1. monoclinic Al₃AsBi₂Ga₃Sb₃ (Cm, no. 8), at 1.5 gigapascals: DFT (PBE) volume 29.0 Å³ per atom
2. trigonal ordered Ga₀.₇₅Al₀.₂₅N (P3m1, no. 156): MACE-MPA-0 (machine-learned potential) volume 11.4 Å³ per atom
3. θ-NTa (P6̄m2, no. 187), ε_[0001] = +3.6%, uniaxial: DFT (PBE) volume 11.2 Å³ per atom; vs measured: unstrained NTa (P-6m2): volume 10.78 Å³/atom (diffraction)
4. anatase-type O₂Sn, ε_[001] = +1%, uniaxial: PBE+D3 volume 13.9 Å³ per atom; vs measured: unstrained O2Sn (P42/mnm): volume 11.92 Å³/atom (diffraction)